Calculated properties

When orthorhombic BiTe₄V [Pmn2₁] (in the BiTaTe₄ lattice) is calculated with DFT-LDA, the N(E) within ~0.4 eV of EF is 0.717 states/eV per atom, the spin polarization near EF is 41.33 % and the maximum local spin moment is 1.374 μB. We ran DFT (PBEsol) on orthorhombic Co₂Fe₃Ni₇ [Pmm2] ((001) biaxial strain, ε = +2.4%) and found that its first-shell Fe bond distance (max.) is 2.523 Å and its out-of-plane strain ε⊥ for the (001) orientation is -2.768 %. We ran DFT (PBEsol) on cubic barium zirconate [Pm3̄m] (-2.4% strain applied along the [110] axis) (remark: doubtful) and found that its static dielectric constant κ is 58. Measurements on unstrained BaZrO3 (cubic perovskite, Pm-3m) find a static permittivity of 43. We ran PET-OMat-S (machine-learned potential) on rhombohedral ordered In₀.₅Ga₀.₅N [R3m] and found that its volume is 14 Å3/atom. When orthorhombic strontium hafnate [Pnma] is calculated with MACE-MPA-0+D3(BJ) (machine-learned potential), the volume is 14 Å3/atom. When Pb6SeS5 [C2/m] (-1.5% biaxial strain in the (010) plane) is calculated with DFT-LDA, the volume is 24 Å3/atom. We ran DFT (PBEsol) on Ta3VN4O4 [Cm] (+3% uniaxial strain along [010]) and found that its energy relative to the unstrained structure is 9.324 meV per atom and its stress along the uniaxial loading direction (positive for tension) is 8.086 GPa. We ran DFT (PBE) on tetragonal H₂LiN [P4₂/ncm] (remark: doubtful: it includes the strain energy of another functional's geometry) and found that its ΔEf is -0.5 eV atom⁻¹. When H2LiN (I-4) is measured, the formation enthalpy is -179.5 kJ/mol (powder, 298.15 K, National Bureau of Standards selected thermochemical value).